Computed values

At the r2SCAN level, BaLaNiSbO6 in Cm (at 8 GPa) shows a net spin moment of 0.2 μB per atom.
At the r2SCAN level, tetragonal Mn3 O4 Sr1 in P4/mmm, tetragonal (remark: doubtful) shows a net spin moment of 1.4 μB per atom.
According to r2SCAN0, tetragonal Ba2 Cu1 O7 Si2 in P-421m, tetragonal has a net spin moment of 0.1 μB per atom.
At the PBEsol level, ScNiNO in Pmmm shows a net spin moment of 0.0 μB per atom.
At the PBEsol+SOC level, LiNbO3-type TiNiO3 (remark: not the ground state) shows a net spin moment of 0.4 μB per atom. When TiNiO3 (R-3) is measured, the saturation moment per atom is 0.446 μB (in a saturating field, 1.5 K, pulsed-field magnetisation).
According to MS1, tetragonal Mn1 Pt2 Sc1 in P4/mmm, tetragonal has a net spin moment of 1.0 μB per atom.
At the HSE06 level, tetragonal Mn1 Se4 Te1 Zn4 in I-4, tetragonal shows a net spin moment of 0.5 μB per atom.
According to AM05, rhombohedral barium hexafluororhodate(IV) in R-3m, rhombohedral (remark: doubtful: the smearing may have much effect on the result) has a net spin moment of 0.1 μB per atom.
At the optB86b-vdW+U level, tetragonal cobalt niobate in P42/mnm, tetragonal shows a net spin moment of 0.3 μB per atom.
According to r2SCAN, orthorhombic F5 Mn1 Na1 Rb1 in Pmmm, orthorhombic has a net spin moment of 0.5 μB per atom.
According to optPBE-vdW, FeNiAu2 in P4mm has a net spin moment of 0.9 μB per atom.
According to MS1, orthorhombic iron monoboride in Pnma, orthorhombic (UUDD spin arrangement) has a net spin moment of 0.0 μB per atom. Experiment gives FeB (FeB type, Pnma) a saturation moment per atom of 0.56 μB (bulk magnetic measurements).
According to LDA, rhombohedral Co3 Pu1 in R-3m, rhombohedral (remark: doubtful) has a net spin moment of 0.4 μB per atom.
According to PBEsol, orthorhombic Mg1 Ni2 O5 in Cmcm, orthorhombic (ferromagnetic (110) planes stacked antiferromagnetically) has a net spin moment of 0.0 μB per atom.
According to LDA, tetragonal Fe2 Ni1 W1 in P4/mmm, tetragonal ((001) in-plane biaxial strain of +0.8%) has a net spin moment of 0.0 μB per atom.
According to PBEsol, monoclinic Al1 Fe1 La2 O6 in C2/m, monoclinic ((001) in-plane biaxial strain of +1%) has a net spin moment of 0.5 μB per atom.
At the vdW-DF level, Co2Pd2Ni3 in C2/m shows a net spin moment of 0.9 μB per atom.
At the PBEsol level, monoclinic Ba1 Fe1 O6 Se1 in C2, monoclinic (udud magnetic order) shows a net spin moment of 0.0 μB per atom.
At the rVV10 level, triclinic C10H14N4NiO10 in P-1, triclinic shows a net spin moment of 0.1 μB per atom.
According to WC, hexagonal Fe6 Ga1 Ge1 in P-6m2, hexagonal has a net spin moment of 1.6 μB per atom.
At the BEEF-vdW level, monoclinic Co1 Fe2 Ni8 in C2/m, monoclinic shows a net spin moment of 1.1 μB per atom.
At the r2SCAN+rVV10 level, tetragonal Ag1 Co2 Cu3 in P4/mmm, tetragonal (same cell size and shape as Pt2AgCu3) shows a net spin moment of 0.6 μB per atom.
According to PBEsol+SOC, NaTi2Cl6 in P-31m has a net spin moment of 0.3 μB per atom.
According to r2SCAN, tetragonal Co1 Mn1 Pt2 in I4/mmm, tetragonal (remark: not the ground state) has a net spin moment of 1.6 μB per atom.
According to BEEF-vdW, MnZn4Sn in R3m (on the lattice of MnCu4Sn) has a net spin moment of 0.0 μB per atom.
At the r2SCAN+SOC level, tetragonal Au2 Mn1 Pt9 in P4/mmm, tetragonal ((100) in-plane biaxial strain of -1.5%) shows a net spin moment of 0.4 μB per atom.
According to LDA (VWN), tetragonal Co2 Fe1 In1 in P4/mmm, tetragonal has a net spin moment of 1.2 μB per atom.
According to LDA, FeIr2 in P-3m1 (spins parallel) has a net spin moment of 0.6 μB per atom.
According to r2SCAN+rVV10, Co2PdNi6 in C2/m has a net spin moment of 0.9 μB per atom.
At the HISS level, BaOsF6 in R-3 shows a net spin moment of 0.2 μB per atom.
At the PBEsol+SOC level, zinc-blende manganese(II) telluride ((111) in-plane biaxial strain of -0.75%) shows a net spin moment of 2.4 μB per atom.
According to HSE06, orthorhombic Co3 Fe3 Mn1 in Fmm2, orthorhombic (uniaxial strain ε = -1.2% along [010]) has a net spin moment of 2.6 μB per atom.